Computed values

TiVS<sub>3</sub>Se [Cm] was studied in MN15-L, where its computed band gap equals 0.00 eV.

Gd<sub>2</sub>BiO<sub>2</sub> [I4/mmm] (-0.5% [001] uniaxial strain) was studied in PBEsol, where its volume equals 20.1 Å³ per atom.

LiScTe<sub>2</sub> [R-3m] was studied in PET-MAD-S 1.6 (machine-learned potential), where its volume equals 26.0 Å³ per atom.

Cs<sub>2</sub>KLa<sub>3</sub>Te<sub>6</sub> [C2/m] (in the unit cell of Cs<sub>2</sub>KAc<sub>3</sub>Te<sub>6</sub>) was studied in PBEsol, where its computed smallest direct gap equals 1.900 eV.

HfAuGa [P-6m2] was studied in PBEsol (remark: doubtful: the cell's symmetry or starting geometry may have kept it from a lower structure), where its volume equals 17.5 Å³ per atom.

ordered Sc<sub>0.25</sub>Al<sub>0.75</sub>N [Amm2] ((010) plane strained biaxially by +2%, remaining dimensions unchanged) was studied in GW (G0W0@HSE06), where its computed smallest direct gap equals 4.794 eV.

Experiment gives unstrained SiS2 (I-42d) a volume of 21.34 Å³/atom (diffraction). tetragonal silicon disulfide ((110)-plane biaxial strain: -0.8%) was studied in SOGGA11, where its volume equals 26.2 Å³ per atom.

Within LDA, N (nitrogen) [Immm] (remark: doubtful: it relaxed to a cell whose proportions differ from the given one's by over 8%) is found to have a volume of 16.5 Å³ per atom.